Calculated properties

Task: estimate the r²SCAN+rVV10 result for Ca6Sn2O (space group Fm-3m).
Answer: mean atomic volume 26 A^3/atom

Q: What does r²SCAN give for Y2IrGa8 (space group P4/mmm)?
A: The mean atomic volume is 18 A^3/atom.

Q: What does r²SCAN give for CdIn4As4S (space group R3m)?
A: The mean atomic volume is 28 A^3/atom.

Q: What does r²SCAN give for W56Mo8O (space group Cm) (no spin)?
A: The mean atomic volume is 16 A^3/atom.

Task: estimate the r²SCAN result for Sr4Cu2O7 (space group C2/m).
Answer: mean atomic volume 16 A^3/atom

Task: estimate the HSEsol result for Sc15Mo8ReO48 (space group Fmm2).
Answer: mean atomic volume 11 A^3/atom

Task: estimate the r²SCAN+rVV10 result for Cs2Th3Te6 (space group C2/m).
Answer: mean atomic volume 43 A^3/atom

Task: estimate the r²SCAN result for strontium hexagallate (space group P63/mmc).
Answer: mean atomic volume 10 A^3/atom

Task: estimate the r²SCANh result for CuNi2O4 (space group C2/m).
Answer: mean atomic volume 10 A^3/atom

Task: estimate the r²SCAN result for KNd2NbO6 (space group C2/m).
Answer: mean atomic volume 15 A^3/atom

Q: What does r²SCAN+U give for Magnéli phase V9O17?
A: The mean atomic volume is 10 A^3/atom.
When it is measured, the volume is 9.96 Å³/atom (diffraction).

Task: estimate the r²SCAN result for Ti53AlC27N27 (space group P1).
Answer: mean atomic volume 10 A^3/atom

Task: estimate the r²SCAN result for Ba2PdO4 (space group I4/mmm).
Answer: mean atomic volume 16 A^3/atom

Q: What does r²SCAN+rVV10 give for LaAuZnAs2 (space group P3m1)?
A: The mean atomic volume is 22 A^3/atom.

Q: What does r²SCAN give for Ba3Ag4Cd4 (space group Immm)?
A: The mean atomic volume is 28 A^3/atom.

Task: estimate the r²SCAN result for Ag3GeO4 (space group P-43n).
Answer: mean atomic volume 14 A^3/atom

Q: What does r²SCAN+rVV10 give for Sn2AsTe4 (space group C2/m)?
A: The mean atomic volume is 31 A^3/atom.

Q: What does r²SCAN give for La6NbO12 (space group R-3)?
A: The mean atomic volume is 16 A^3/atom.

Q: What does r²SCAN+rVV10 give for Ta6ReAu (space group P4/mmm)?
A: The mean atomic volume is 17 A^3/atom.

Q: What does r²SCAN+rVV10 give for Ge5Se7 (space group C2/m)?
A: The mean atomic volume is 23 A^3/atom.

Task: estimate the r²SCAN+rVV10 result for Sr3BiP (space group P21/c).
Answer: mean atomic volume 35 A^3/atom

Q: What does r²SCAN+rVV10 give for LiSi2As3 (space group Cc)?
A: The mean atomic volume is 21 A^3/atom.

Q: What does r²SCAN give for YC (space group C2/m)?
A: The mean atomic volume is 18 A^3/atom.

Q: What does r²SCAN+rVV10 give for InGaS3 (space group Cmc21)?
A: The mean atomic volume is 22 A^3/atom.